La2Cl3I3 [Amm2] was studied in MACE-MPA-0+D3(BJ) (machine-learned potential), where its average volume per atom equals 31.8 Å3/atom.
Within PET-OMAD-S (machine-learned potential), TaNb5P6 [Imm2, No. 44] ((010) in-plane biaxial strain of +2.4%) is found to have an average volume per atom of 16.0 Å3/atom.
Ga2Al2GeO8 [C2/m, No. 12] (uniaxial [001] strain of +1%) was studied in DFT (PBEsol), where its unit cell dimension a equals 11.90 Å, its length of lattice vector b equals 2.945 Å, its c lattice constant equals 9.380 Å, its calculated density equals 4.879 g/cm3, its ⟨dNN⟩ equals 1.847 Å and its shortest Ga–neighbor distance in the first coordination shell equals 1.819 Å.
In the lab, MnP (MnP type, Pnma) shows a saturation moment per atom of 0.65 μB (saturation magnetisation). MnP [P6_3/mmc, No. 194] was studied in DFT (PBEsol) (remark: not the ground state), where its net magnetization equals 0.56 μB/atom.
Within DFT (PBEsol), In2AlBi3 [P3m1, No. 156] (cell parameters taken from In2AlSb3) is found to have a N(E) within ~0.2 eV of EF of 0.046 states/eV per atom, a Voigt–Reuss–Hill shear modulus of 16.15 GPa, an isotropic Young's modulus in the Voigt–Reuss–Hill (VRH) scheme of 44.27 GPa, a C11 of 82.15 GPa, a C12 of 46.72 GPa and a C13 of 41.86 GPa.
NbW2MoS8 [Pmm2, No. 25] was studied in PBE+D3(BJ), where its N(E) within ~0.4 eV of EF equals 0.229 states/eV per atom.
Within MACE-MPA-0 (machine-learned potential), Mg3ZnO4 [R3m, No. 160] ((0001) in-plane biaxial strain of +1%) is found to have an average volume per atom of 10.0 Å3/atom.
Within MACE-MPA-0 (machine-learned potential), NaTe2O6 [Fd-3m, No. 227] is found to have an average volume per atom of 16.0 Å3/atom.
NiPS3 [C2/m, No. 12] was studied in DFT (r2SCAN), where its net magnetization equals 0.00 μB/atom.
As measured, LuTaO4 (P2/c) has a volume of 11.92 Å³/atom (diffraction). Within DFT (PBE), LuTaO4 [P-4m2, No. 115] is found to have an average volume per atom of 11.4 Å3/atom.
Within DFT (PBEsol), CoNi6Cu [P4/mmm] (+1.6% uniaxial strain along [001]) (remark: doubtful) is found to have a mean transverse normal strain of -0.558 %.
Al2PAs [R3m, No. 160] was studied in PET-OMat-S+D3(BJ) (machine-learned potential), where its Voigt–Reuss–Hill shear modulus equals 42.61 GPa, its isotropic Young's modulus in the Voigt–Reuss–Hill (VRH) scheme equals 108.8 GPa, its C11 equals 146.8 GPa, its C12 equals 53.02 GPa, its C13 equals 43.87 GPa and its C33 equals 155.6 GPa.